First-principles data

| Compound | Symmetry | Functional | Volume [A^3/atom] | experiment |
|---|---|---|---|---|
| PdSi | P213 | MACE-MPA-0 (machine-learned potential) | 14 | PdSi (Pnma): volume 14.51 Å³/atom (diffraction) |
| B2 ScMg | - | DFT-PBEsol | 23 | - |
| zirconium molybdenum tungsten telluride Zr2MoWTe16 | #97 | DFT-PBE | 31 | - |
| magnesium cadmium zinc oxide MgCdZn2O4 | #6 | SevenNet-l3i5 (machine-learned potential) | 13 | - |
| 2H-WSSe | - | MACE-MPA-0+D3(BJ) (machine-learned potential) | 19 | - |
| zinc-blende GaN | - | Tersoff (force field) | 11 | GaN (P63mc): volume 11.52 Å³/atom (diffraction) |
| Ti2As2O | #63 | DFT-PBE | 23 | - |
| BaSrSbVO6 | Pm | DFT-PBEsol | 16 | - |
| thallium bismuth sulfide TlBiS2 | #166 | DFT (r2SCAN) | 27 | volume 26.59 Å³/atom (295 K, diffraction) |
| lithium copper zirconium antimonide LiCuZr4Sb6 | #121 | SCAN | 22 | - |
| Li3YBi2 intermetallic | #164 | PET-OMAD-S (machine-learned potential) | 22 | - |
| zinc-blende GaP | F-43m | PBEsol+D3(BJ) | 20 | volume 20.24 Å³/atom (diffraction) |
| L12 Au3Pt | #221 | DFT (r2SCAN) | 17 | - |
| Ag4Br3Cl | #221 | GFN1-xTB (tight binding) | 24 | - |
| Hg4TeS3 | #215 | DFT-PBEsol | 28 | - |
| α-cristobalite SiO2 | - | Vashishta (force field) | 14 | volume 14.27 Å³/atom (296 K, diffraction) |